1. calcium cerium oxide Ca<sub>2</sub>CeO<sub>4</sub> [Pbam, #55]: r²SCAN heat of formation -3.4 eV/atom
2. half-Heusler InLiSn: r²SCAN heat of formation -0.3 eV/atom
3. TmN [Fm-3m]: r²SCAN heat of formation -2.1 eV/atom; vs experiment: formation enthalpy = -334 kJ/mol (rock salt)
4. CuInSTe [Cc, #9]: r2SCAN+rVV10 heat of formation -0.5 eV/atom
5. beryllium hafnium telluride BeHfTe [P4/nmm, #129]: r2SCAN+rVV10 heat of formation -0.1 eV/atom
6. gallium titanium oxide Ga<sub>4</sub>TiO<sub>8</sub> [Cmce, #64], without spin polarization: r²SCAN heat of formation -2.3 eV/atom
7. CIr<sub>12</sub>O<sub>12</sub>Y<sub>36</sub> [P1, #1], without spin polarization: r²SCAN heat of formation -1.7 eV/atom
8. thallium silver sulfide TlAgS [Pnma, #62]: r²SCAN heat of formation -0.3 eV/atom; vs experiment: formation enthalpy = -72.91 kJ/mol (298 K, EMF)